Task: estimate the MS2 result for NaSbTe2 [R-3m] (remark: doubtful: it includes the strain energy of another functional's geometry).
Answer: formation energy -0.46 eV per atom

Q: What does rev-vdW-DF2 give for a two-dimensional structure of yellow ITl (1 layer)?
A: The formation energy is -0.75 eV per atom.

Q: What does vdW-DF-cx give for a sheet of AgSiF6 [P-1] (1 layer)?
A: The formation energy is -2.26 eV per atom.

Q: What does DFT-PBE give for AsLaMn [P4/nmm] (remark: doubtful: it includes the strain energy of another functional's geometry)?
A: The formation energy is -0.61 eV per atom.

Task: estimate the DFT-PBEsol result for ordered Na$_{0.5}$Li$_{2.5}$Sb [P3m1].
Answer: formation energy -0.59 eV per atom

Q: What does DFT-PBE give for BiBr$_{3}$GaLa$_{2}$ [P4/mmm]?
A: The formation energy is -1.05 eV per atom.

Q: What does DFT-PBE give for Ga$_{8}$PtZn [C222]?
A: The formation energy is -0.14 eV per atom.

As measured, ZrO2 (baddeleyite, P21/c) has a formation enthalpy of -1100.6 kJ/mol.
Task: estimate the DFT-PBE result for ZrO2 [P42/nmc].
Answer: formation energy -3.38 eV per atom

Task: estimate the DFT (r2SCAN) result for Si$_{4}$TiV [Amm2].
Answer: formation energy -0.40 eV per atom

Task: estimate the DFT-PBE result for ordered Zr$_{0.2}$Ti$_{0.8}$N [Immm].
Answer: formation energy -1.70 eV per atom

Q: What does DFT-PBEsol give for As$_{3}$GaIn$_{4}$P$_{2}$ [Imm2]?
A: The formation energy is -0.22 eV per atom.

Task: estimate the DFT (LDA) result for Ga2In3As5 [R3m] (remark: doubtful: it includes the strain energy of another functional's geometry).
Answer: formation energy -0.24 eV per atom

Task: estimate the DFT-PBE result for HfNbSi$_{8}$Ti$_{2}$Zr$_{4}$ [Pm].
Answer: formation energy -0.83 eV per atom

Task: estimate the DFT-PBEsol result for HfN$_{2}$SZr [Cm].
Answer: formation energy -1.76 eV per atom

Q: What does SevenNet-0 (machine-learned potential) give for GaLi$_{2}$PTe [P4/mmm]?
A: The formation energy is -0.50 eV per atom.

In the lab, LaSb2 (Cmce) shows a formation enthalpy of -276 kJ/mol (300 K, direct-reaction isoperibol calorimetry).
Task: estimate the PET-OMAD-S (machine-learned potential) result for LaSb2 [Cmce].
Answer: formation energy -0.83 eV per atom